| compound | space group | case | functional | remark | result | lab value |
|---|---|---|---|---|---|---|
| Mg₂Zn₄SeTe₅ | No. 156 | - | TPSS | doubtful: it includes the strain energy of another functional's geometry | formation enthalpy -0.6 eV/atom | - |
| LaOI | No. 129 | - | DD-r2SCANH | - | calculated direct gap Eg,dir 5.357 eV | optical gap 4.82 eV (powder, diffuse reflectance edge) |
| In₂Al₂PSb₂As | No. 25 | - | PBEsol+D3(BJ)+SOC | - | volume per atom 27 Å³ per atom | - |
| CdSnSSe | R-3m | on the lattice of PbSnSSe | PET-MAD-S 1.6 (machine-learned potential) | without LO-TO splitting | highest phonon wavenumber at q = 0 (without LO–TO splitting) 195 1/cm | - |
| HgZn₃S₂Te₂ | No. 160 | - | PET-OMAD-S+D3(BJ) (machine-learned potential) | - | G_Hill 20.01 GPa; polycrystalline Young's modulus (Hill) 53.98 GPa; stiffness matrix element C11 85.06 GPa; stiffness matrix element C12 41.83 GPa; stiffness matrix element C13 42.11 GPa; stiffness matrix element C33 118.6 GPa | - |
| 2H-NbSe₂ | - | under biaxial strain of +1.5% in the (0001) plane | HSE06+D3(BJ) | - | volume per atom 21 Å³ per atom | unstrained NbSe2 (P63/mmc): volume 21.44 Å³/atom (diffraction) |
| MgNiP | No. 187 | - | DFT-r2SCAN | - | volume per atom 15 Å³ per atom | - |
| IrAl₃ | No. 223 | - | TM | - | volume per atom 14 Å³ per atom | - |